Calculated properties

When tetragonal PdCo$_{8}$ (#139) (+1% biaxial strain in the (001) plane) is calculated with r2SCAN, the electronic DOS in a window of about ±0.2 eV centered on the Fermi energy is 0.722 states/eV per atom, the spin polarization near the Fermi level is -63.32 %, the largest atomic spin magnetic moment is 1.986 μB, the strain energy per atom is 1.389 meV atom⁻¹ and the average of the two in-plane principal stresses (tension taken as positive) is 1.870 GPa.
When Sr4TeSe3 (R-3m) (on the lattice of Ba4TeSe3) is calculated with PBEsol, the total (electronic + ionic) dielectric constant is 18.
When tetragonal Ti$_{3}$Au (#123) is calculated with EAM (force field) (remark: doubtful: it relaxed to a cell whose proportions differ from the given one's by over 8%), the volume is 18 Å³/atom. In experiments on Ti3Au (Pm-3m), the volume is 17.83 Å³/atom (diffraction).
We ran LDA on I2Cl (C2) and found that its volume is 34 Å³/atom.
When Te4Sb3AsBr4 (Cm) is calculated with PET-MAD-S 1.6+D3(BJ) (machine-learned potential), the formation energy per atom is -0.4 eV per atom.
We ran WC on tetragonal MgIr$_{2}$Al$_{3}$ (#123) and found that its electronic DOS in a window of about ±0.2 eV centered on the Fermi energy is 0.300 states/eV per atom.
When CaZn2In (Fm-3m) is calculated with AM05, the electronic DOS in a window of about ±0.2 eV centered on the Fermi energy is 0.327 states/eV per atom.
When SrPdNi (Imma) is calculated with r2SCAN, the crystal density is 7.591 g/cm^3, the mean nearest-neighbour distance is 2.799 Å, the unit-cell parameter a is 5.230 Å, the b is 5.592 Å, the unit-cell edge length c is 7.562 Å and the average Pd-site bond length (6 nearest neighbors) is 2.725 Å.
We ran vdW-DF-cx on HfZr3Pd2 (P4mm) and found that its electronic DOS in a window of about ±0.2 eV centered on the Fermi energy is 0.672 states/eV per atom.
We ran HSE12s on Y4P3Se (I4/mmm) and found that its electronic DOS in a window of about ±0.2 eV centered on the Fermi energy is 0.183 states/eV per atom.
We ran PBEsol on Zn2SeTe (P-4m2) and found that its ΔE relative to P3m1 is -9.79 meV atom⁻¹.
When rhombohedral Nb$_{2}$Ti$_{3}$Ir (#166) is calculated with SCAN+rVV10, the volume is 17 Å³/atom.
When monoclinic Rb$_{3}$NaAuICl$_{2}$ (#6) is calculated with HSE06, the minimum distance from Rb to its nearest neighbors is 3.236 Å and the maximum distance from Rb to its first-shell neighbors is 3.681 Å.
When cubic Hf$_{2}$TiAl (#225) is calculated with PET-OMat-S (machine-learned potential) (remark: without LO-TO splitting), the highest Γ-point phonon frequency is 262 cm^-1.
When SrCd2O3 (Immm) is calculated with r2SCAN, the formation energy per atom is -1.8 eV per atom.
When trigonal HfPtS$_{4}$ (#164) (-2% biaxial strain in the (0001) plane) is calculated with TASK, the theoretical E$_{g}$ is 1.3 eV.
We ran PBEsol on tetragonal Ti$_{2}$Ni (#139) (on the lattice of Ti2Au) and found that its electronic DOS in a window of about ±0.2 eV centered on the Fermi energy is 1.092 states/eV per atom, its mean Fermi velocity ⟨v$_{F}$⟩ is 2.545 10⁵ m/s, its Drude plasma energy ħω_p averaged over directions is 3.896 eV, its Drude ħω_p (ab-plane component) is 3.747 eV, its Drude plasma frequency for light polarized along c is 4.177 eV and its product of resistivity and electron mean free path, averaged over directions is 10.52 10⁻¹⁶ Ω m².
When hexagonal Zr$_{3}$Ir$_{2}$AgAl$_{3}$ (#189) is calculated with M06-SX, the electronic DOS in a window of about ±0.2 eV centered on the Fermi energy is 0.113 states/eV per atom.
We ran HSE06 on rhombohedral Sc$_{2}$InGaN$_{4}$ (#160) and found that its theoretical E$_{g}$ (direct) is 2.638 eV.
When tetragonal Sc$_{3}$S$_{4}$ (#139) is calculated with vdW-DF2, the volume is 21 Å³/atom.
We ran LAK on trigonal Mg$_{2}$Zn$_{4}$S$_{3}$Te$_{3}$ (#156) (remark: doubtful: it includes the strain energy of another functional's geometry) and found that its formation energy per atom is -0.9 eV per atom.
We ran PBEsol on tetragonal ScSb$_{2}$O$_{4}$Cl (#123) and found that its C$_{13}$ is 37.90 GPa, its C$_{33}$ is 105.5 GPa, its C$_{44}$ is 33.87 GPa, its Hill-averaged Poisson ratio is 0.263, its longitudinal wave speed c$_{L}$ in a polycrystal is 5.372 km s⁻¹ and its isotropic aggregate V$_{S}$ is 3.048 km s⁻¹.
We ran WC on cubic ScCu$_{4}$Al (#216) and found that its formation energy per atom is -0.3 eV per atom.
When In2GaAlAs3P (Cm) (+1% biaxial strain in the (001) plane) is calculated with MACE-MPA-0+D3(BJ) (machine-learned potential), the volume is 25 Å³/atom.